{"compound": "monoclinic Hf2GeO6", "space_group": "C2/c, monoclinic", "method": "PBE", "energy of formation [eV/atom]": -2.74}
{"compound": "tetragonal CsMnWCl7", "space_group": "P4_2/mmc, tetragonal", "method": "r2SCAN+rVV10", "energy of formation [eV/atom]": -1.54}
{"compound": "monoclinic potassium hydrogen sulfide (KSH)", "space_group": "P2_1/m, monoclinic", "method": "r2SCAN+rVV10", "energy of formation [eV/atom]": -0.92, "observed": "KSH (R-3m): formation enthalpy = -264 kJ/mol"}
{"compound": "2H-barium manganite", "space_group": "P6_3/mmc, hexagonal", "method": "r2SCAN", "energy of formation [eV/atom]": -2.62}
{"compound": "rhombohedral TlFeO2", "space_group": "R-3c, rhombohedral", "method": "r2SCAN+rVV10", "energy of formation [eV/atom]": -1.38}
{"compound": "orthorhombic rubidium stannate (Rb2SnO3)", "space_group": "Cmcm, orthorhombic", "method": "r2SCAN+rVV10", "energy of formation [eV/atom]": -1.82}
{"compound": "triclinic Ca2Co3Fe2O10", "space_group": "P1, triclinic", "method": "PBE+U", "energy of formation [eV/atom]": -1.83}
{"compound": "Hf3Ta2Pt3", "space_group": "P63/mcm", "method": "PBE", "energy of formation [eV/atom]": -0.77}
{"compound": "cubic NiGa", "space_group": "P2_13, cubic", "method": "PBE", "energy of formation [eV/atom]": -0.40, "observed": "NiGa (Pm-3m): formation enthalpy = -89.7 kJ/mol (give or take 0.02, by high-temperature direct synthesis calorimetry)"}
{"compound": "β-sulphur trioxide", "space_group": "P2_1/c, monoclinic", "method": "r2SCAN", "energy of formation [eV/atom]": -1.12, "observed": "formation enthalpy = -454.51 kJ/mol (beta)"}
{"compound": "CsAgF3 perovskite", "space_group": "I4/mcm", "method": "PBE", "energy of formation [eV/atom]": -1.87}
{"compound": "rhombohedral LuYO3", "space_group": "R3c, rhombohedral", "method": "r2SCAN", "energy of formation [eV/atom]": -3.82}